Experiment gives SiC (3-layer polytype, F-43m) a highest zone-centre phonon of 795 cm⁻¹ (Raman). We ran r2SCAN meta-GGA on 27H-SiC (space group P3m1) (remark: without LO-TO splitting) and found that its highest zone-center phonon frequency is 971 cm⁻¹. We ran r2SCAN meta-GGA on Ba2CaMoO6 (space group Fm-3m) and found that its bulk modulus is 123 GPa. We ran r2SCAN meta-GGA on LaMgAl11O19 (space group P63mc) (remark: signs depend on the cell's orientation) and found that its piezoelectric stress coefficient (e15) is 0.09 C/m², its piezoelectric stress coefficient (e31) is 0.05 C/m² and its piezoelectric stress coefficient (e33) is -0.69 C/m². When monoclinic FePS (space group P21/c, monoclinic) is calculated with r2SCAN + spin-orbit coupling (remark: The undoped crystal's own electrons and holes change the coefficient by 10 μV/K or more up to 10¹⁹ per cm³ at 600 K and up to 10²⁰ at 900 K, and the second set's often at heavier doping and lower temperature too. Those values, of which some even have their sign reversed, hang on the gap, and on giving electrons and holes the same relaxation time. r2SCAN usually makes a gap too narrow), the undoped carriers of each sign (600 K) is 8.6e+17 per cm³ and the undoped carriers of each sign (900 K) is 1.5e+19 per cm³. We ran r2SCAN + spin-orbit coupling on electrons in the conduction band of cubic Ba3Zn5In2O11 (space group F-43m, cubic) and found that its Seebeck coefficient at 600 K (doping 1e+18 per cm³) is -422 μV/K, its Seebeck coefficient at 600 K (doping 1e+19 per cm³) is -230 μV/K and its Seebeck coefficient at 600 K (doping 1e+20 per cm³) is -80 μV/K. When tetragonal Sr2Cu2SeSF2 (space group P4mm, tetragonal) is calculated with r2SCAN meta-GGA, the elastic constant (C11) is 137 GPa, the elastic constant (C12) is 31.2 GPa, the elastic constant (C13) is 51.0 GPa, the elastic constant (C33) is 94.2 GPa, the elastic constant (C44) is 37.0 GPa and the elastic constant (C66) is 24.2 GPa. We ran r2SCAN+U on monoclinic ZnFe(PO4)2 (space group P21/m, monoclinic) and found that its vibrational free energy (50 K) is 84 meV/atom, its vibrational free energy (100 K) is 83 meV/atom, its vibrational free energy (200 K) is 75 meV/atom, its vibrational free energy (298 K) is 61 meV/atom, its vibrational free energy (600 K) is -16 meV/atom and its vibrational free energy (1000 K) is -170 meV/atom. When rhombohedral CdGa4P4S (space group R3m, rhombohedral) (T/K = 600) is calculated with r2SCAN meta-GGA, the median free path (heat carriers) is 54 nm, the median speed (heat carriers) is 2.6 km/s and the median lifetime (heat carriers) is 23 ps. We ran r2SCAN meta-GGA on MgAl10O16 (space group R3m) and found that its static dielectric constant is 8.4. We ran r2SCAN+U on La2Ni2O5 (space group C2/c) and found that its rms displacement along one axis at 0 K (La) is 0.034 Å, its rms displacement along one axis at 0 K (Ni) is 0.038 Å and its rms displacement along one axis at 0 K (O) is 0.060 Å. We ran r2SCAN meta-GGA on hexagonal Al3BC3 (space group P63/mmc, hexagonal) and found that its static dielectric constant is 14.9. When orthorhombic Ba2MgAsP (space group Cmc21, orthorhombic) is calculated with r2SCAN+rVV10, the highest mode slope is 9.6 cm-1/GPa, the highest mode Gruneisen parameter is 1.37, the least Gruneisen parameter of modes from 50 cm-1 is 0.1 and the bulk modulus is 40 GPa. When BaCa4Cu2N4 (space group P4/ncc) is calculated with r2SCAN meta-GGA, the isochoric specific heat at 298 K is 0.487 J/(g K). We ran r2SCAN meta-GGA on MgCdTe2 (space group Pmn21) and found that its rms displacement along one axis (Mg, 0 K) is 6.4 pm, its rms displacement along one axis (Mg, 300 K) is 14.7 pm, its rms displacement along one axis (Cd, 0 K) is 4.9 pm, its rms displacement along one axis (Cd, 300 K) is 15.8 pm, its rms displacement along one axis (Te, 0 K) is 4.4 pm and its rms displacement along one axis (Te, 300 K) is 13.6 pm. When positive charge carriers (holes) in cubic ErPtSb (space group F-43m, cubic) is calculated with HSE06 hybrid DFT, the highest power factor over relaxation time (300 K) is 9.9 ×10¹⁰ W/(m K² s), the highest power factor over relaxation time (600 K) is 26 ×10¹⁰ W/(m K² s) and the highest power factor over relaxation time (900 K) is 46 ×10¹⁰ W/(m K² s). When rhombohedral Sr3Bi2 (space group R-3, rhombohedral) is calculated with r2SCAN+rVV10 (remark: may be too low, without LO-TO splitting), the highest phonon frequency is 149 cm-1. We ran r2SCAN+U on rhombohedral Ca2TaWO6 (space group R3, rhombohedral) and found that its rms displacement along one axis at 0 K (Ca) is 0.051 Å, its rms displacement along one axis at 0 K (Ta) is 0.026 Å, its rms displacement along one axis at 0 K (W) is 0.026 Å and its rms displacement along one axis at 0 K (O) is 0.059 Å. We ran r2SCAN + spin-orbit coupling on holes in SiO2 (space group P6222) and found that its highest power factor over relaxation time (300 K) is 31 ×10¹⁰ W/(m K² s), its highest power factor over relaxation time (600 K) is 41 ×10¹⁰ W/(m K² s) and its highest power factor over relaxation time (900 K) is 44 ×10¹⁰ W/(m K² s). When orthorhombic BaCuO2 (space group Cmcm, orthorhombic) is calculated with r2SCAN meta-GGA, the rms displacement along one axis at 0 K (Ba) is 0.040 Å, the rms displacement along one axis at 0 K (Cu) is 0.041 Å and the rms displacement along one axis at 0 K (O) is 0.061 Å. When triclinic CaSn2O5 (space group P-1, triclinic) (T/K = 300) is calculated with r2SCAN meta-GGA, the lattice thermal conductivity within one 100 nm grain (a) is 3.2 W/(m K), the lattice thermal conductivity within one 100 nm grain (b) is 2.6 W/(m K) and the lattice thermal conductivity within one 100 nm grain (c) is 2.5 W/(m K). We ran r2SCAN meta-GGA on Na2C3O2 (space group C2/c) and found that its highest phonon frequency is 2070 cm-1, its highest longitudinal phonon frequency at gamma is 2070 cm-1, its mean phonon frequency is 502 cm-1, its Debye temperature of the mean phonon frequency is 963 K, its widest phonon gap is 446 cm-1 and its zero point energy is 93.4 meV/atom. We ran r2SCAN+rVV10 on rhombohedral Bi5Al3Cl12 (space group R-3c, rhombohedral) and found that its highest phonon frequency is 520 cm-1, its highest longitudinal phonon frequency at gamma is 520 cm-1, its mean phonon frequency is 167 cm-1, its Debye temperature of the mean phonon frequency is 321 K, its widest phonon gap is 153 cm-1 and its zero point energy is 31.1 meV/atom. When orthorhombic Cs2LiAsO4 (space group Cmc21, orthorhombic) (T/K = 300) is calculated with r2SCAN meta-GGA, the median speed (heat carriers along the worst direction) is 1.2 km/s and the median lifetime (heat carriers along the worst direction) is 7.8 ps. When BiB4O6(OH)3 (space group P-1) is calculated with r2SCAN+rVV10, the vibrational free energy (50 K) is 148 meV/atom, the vibrational free energy (100 K) is 147 meV/atom, the vibrational free energy (200 K) is 140 meV/atom, the vibrational free energy (298 K) is 129 meV/atom, the vibrational free energy (600 K) is 70 meV/atom and the vibrational free energy (1000 K) is -52 meV/atom. We ran r2SCAN meta-GGA on monoclinic La4N2S3 (space group C2/c, monoclinic) (remark: without LO-TO splitting) and found that its highest zone-center phonon frequency is 539 cm⁻¹. We ran r2SCAN meta-GGA on monoclinic ZnH4C4O4 (space group C2, monoclinic) and found that its electronic permittivity is 2.45, its ionic permittivity is 1.40, its refractive index is 1.57, its birefringence is 0.128, its reflectance below the gap is 0.049 and its electronic polarisability is 10.6 Å³ per formula unit. When positive charge carriers (holes) in cubic LaY3O6 (space group Ia-3, cubic) is calculated with HSE06 + spin-orbit coupling, the highest power factor over relaxation time (300 K) is 11 ×10¹⁰ W/(m K² s), the highest power factor over relaxation time (600 K) is 15 ×10¹⁰ W/(m K² s) and the highest power factor over relaxation time (900 K) is 17 ×10¹⁰ W/(m K² s). We ran r2SCAN+rVV10 on BaAgScTe3 (space group P21/m) (remark: without LO-TO splitting) and found that its highest zone-center phonon frequency is 225 cm⁻¹. We ran r2SCAN meta-GGA on the Ti 2p XPS peak of orthorhombic Ti4GeSi7 (space group I212121, orthorhombic) (reference: titanium, in space group 194) and found that its binding energy from the Fermi level is 453.48 eV, its binding energy shift is -0.32 eV, its initial state part of the shift is -0.52 eV and its screening part of the shift is 0.20 eV. We ran r2SCAN meta-GGA on alpha-Fe6Ga5 (remark: without LO-TO splitting) and found that its highest zone-center phonon frequency is 298 cm⁻¹. When the S 2p XPS peak of triclinic Ge4Se3S (space group P-1, triclinic) (reference: 2H-TaS2, in space group 194) is calculated with r2SCAN meta-GGA, the binding energy from the valence band top is 161.51 eV, the binding energy shift is 0.70 eV, the initial state part of the shift is 0.63 eV and the screening part of the shift is 0.07 eV. When holes in PbS3 (space group P21/m) is calculated with r2SCAN + spin-orbit coupling (remark: The undoped crystal's own electrons and holes change the coefficient by 10 μV/K or more up to 10¹⁸ per cm³ at 600 K and up to 10¹⁹ at 900 K, and the second set's often at heavier doping and lower temperature too. Those values hang on the gap, and on giving electrons and holes the same relaxation time. r2SCAN usually makes a gap too narrow. HSE06 gives these bands a gap of 0.60 eV), the Seebeck coefficient at 600 K (doping 1e+18 per cm³) is 211 μV/K, the Seebeck coefficient at 600 K (doping 1e+19 per cm³) is 281 μV/K, the Seebeck coefficient at 600 K (doping 1e+20 per cm³) is 122 μV/K and the Seebeck coefficient at 600 K (doping 1e+21 per cm³) is 58 μV/K.